DFT results

1. Sr3Ga3Ge2TaO14 [P321], +3% biaxial strain in the (0001) plane: hybrid DFT (HSE06) volume 14.2 Å³/atom
2. CrS [P63/mmc]: DFT (PBEsol) volume 13.3 Å³/atom; vs measured: volume 14.81 Å³/atom (diffraction)
3. IrCo8 [I4/mmm], at 8 GPa: DFT (PBEsol) volume 10.5 Å³/atom
4. orthorhombic ordered Ga0.25Al0.75P [Amm2, no. 38]: DFT (PBEsol) volume 20.4 Å³/atom
5. Ag7Tl [Fm-3m]: DFT (r2SCAN) volume 18.2 Å³/atom
6. tetragonal Cu4Ru2NiAl9 [P4mm, no. 99]: DFT (r2SCAN) volume 13.2 Å³/atom
7. In3As2Sb [Immm], +3% biaxial strain in the (001) plane: hybrid DFT (HSE06) volume 25.3 Å³/atom
8. hexagonal Sc3RuGa2Zn3 [P-62m, no. 189]: hybrid DFT (HSE06) volume 17.6 Å³/atom
9. 1T-stannic selenide, under biaxial strain of -0.75% in the (10-10) plane: rev-vdW-DF2 volume 26.0 Å³/atom; vs measured: unstrained SnSe2 (P-3m1): volume 25.64 Å³/atom (diffraction)
10. MoFeIrGe [R3m]: PET-OMat-S (machine-learned potential) volume 14.0 Å³/atom
11. tetragonal TiMo5Ir2 [P-4m2, no. 115], uniaxial strain ∥ [100]: +1.5%: DFT (PBEsol) volume 15.2 Å³/atom
12. trigonal ordered WVS0.5Te3.5 [P3m1, no. 156]: rev-vdW-DF2 volume 24.2 Å³/atom
13. hexagonal CaHgGe [P63/mmc, no. 194]: DFT (PBEsol) volume 23.6 Å³/atom
14. tetragonal ordered In0.25Ga0.5Al0.25P [P-42m, no. 111]: PET-MAD-S 1.6 (machine-learned potential) volume 21.6 Å³/atom
15. TaNi2Al3 [P4/mmm]: DFT (r2SCAN) volume 13.3 Å³/atom
16. orthorhombic MoPdPt [Cmmm, no. 65]: r2SCAN+SOC volume 15.1 Å³/atom